* PtNiCu2Al4 [Pmmm], -1% biaxial strain in the (001) plane: MACE-MPA-0 (machine-learned potential) (remark: doubtful: it relaxed to a cell whose proportions differ from the given one's by over 8%) volume 13 Å³ per atom
* monoclinic BiSb3Se4Te2 [Pm, no. 6]: MACE-MPA-0+D3(BJ) (machine-learned potential) volume 29 Å³ per atom
* sphalerite zinc telluride, +3% biaxial strain in the (001) plane: PBE volume 31 Å³ per atom; vs experiment: unstrained ZnTe (F-43m): volume = 28.22 Å³/atom (diffraction)
* monoclinic ZrGeSi2O8 [Pm, no. 6]: PET-OMAD-S (machine-learned potential) volume 9 Å³ per atom
* Se [C2/m], at 6 GPa: r2SCAN volume 21 Å³ per atom; vs experiment: Se (P21/c) at ambient pressure: volume = 29.25 Å³/atom (150 K, diffraction)
* orthorhombic Ti3Ni3Ga2B [Amm2, no. 38]: PBEsol volume 13 Å³ per atom
* tetragonal Co2NiPt [I4/mmm, no. 139]: SevenNet-0 (machine-learned potential) volume 12 Å³ per atom
* orthorhombic FeCoB [Ima2, no. 46], +3% biaxial strain in the (001) plane: MACE-MPA-0 (machine-learned potential) volume 9 Å³ per atom
* monoclinic Pt7PdGeSi7 [Pm, no. 6], +0.75% uniaxial strain along [001]: SevenNet-0 (machine-learned potential) volume 16 Å³ per atom
* monoclinic ordered Hf0.5Ti0.5NbO4 [Pm, no. 6], -1.2% uniaxial strain along [100]: r2SCAN volume 12 Å³ per atom
* tetragonal ordered Hf0.2Ti0.8N [I4/m, no. 87]: PBEsol volume 10 Å³ per atom
* Ag4In [P-6m2], +3.6% biaxial strain in the (0001) plane: PBEsol volume 19 Å³ per atom
* rhombohedral HfSiC2 [R3m, no. 160]: PET-OMAD-S (machine-learned potential) volume 13 Å³ per atom
* perovskite-type rubidium niobate [Amm2, no. 38], -1.2% uniaxial strain along [001]: PBEsol volume 13 Å³ per atom; vs experiment: unstrained RbNbO3 (Amm2): volume = 13.63 Å³/atom (300 K, diffraction)
* trigonal SrCd2F6 [P-3m1, no. 164]: revPBE+D3(BJ) volume 15 Å³ per atom
* SbAl3N2P2 [Pm], at 20 GPa: PBE volume 13 Å³ per atom
* Ca2Ni6P5 [I4/mmm], at 6 GPa: r2SCAN volume 13 Å³ per atom
* orthorhombic TiMoAl4 [F222, no. 22]: MACE-MPA-0 (machine-learned potential) volume 16 Å³ per atom
* trigonal MoReS2Te2 [P3m1, no. 156], +0.8% uniaxial strain along [0001]: PBE+D3(BJ) volume 20 Å³ per atom
* monoclinic Ti4NbN5 [C2/m, no. 12]: PET-OMAD-S (machine-learned potential) volume 10 Å³ per atom
* body-centered cubic molybdenum, at 20 GPa: MACE-MPA-0 (machine-learned potential) volume 15 Å³ per atom; vs experiment: Mo (Im-3m) at ambient pressure: volume = 15.58 Å³/atom (diffraction)
* zinc-blende BeSe [F-43m], -2.4% uniaxial strain along [111]: GFN1-xTB (tight binding) volume 17 Å³ per atom
* MnP-type iron arsenide [Pnma, no. 62], -1.5% biaxial strain in the (100) plane: PBEsol volume 13 Å³ per atom; vs experiment: unstrained FeAs (Pnma): volume = 13.81 Å³/atom (diffraction)
* trigonal RuCoPtSi6 [P3m1, no. 156]: PBEsol volume 14 Å³ per atom
* trigonal ZrWNbC3 [P3m1, no. 156]: PBEsol volume 11 Å³ per atom
* monoclinic ordered PdSi0.25Ge0.75 [Pm, no. 6]: PBEsol volume 16 Å³ per atom
* orthorhombic Co2RuPdSi8 [Pmm2, no. 25]: r2SCAN volume 14 Å³ per atom
* monoclinic ordered PbS0.375Se0.625 [C2/m, no. 12]: PW91 volume 29 Å³ per atom
* BaSr2Ti3O9 [Cmmm], +2% biaxial strain in the (001) plane: rigid-ion Morse (force field) volume 13 Å³ per atom
* Sb2CoFeO6 [R3]: PBEsol volume 11 Å³ per atom
* orthorhombic lead metatantalate (PbTa2O6) [Pnma, no. 62], +0.8% uniaxial strain along [001]: PET-OMAD-S (machine-learned potential) volume 13 Å³ per atom
* tetragonal Sr2SnTiO6 [I4/m, no. 87]: PBE volume 13 Å³ per atom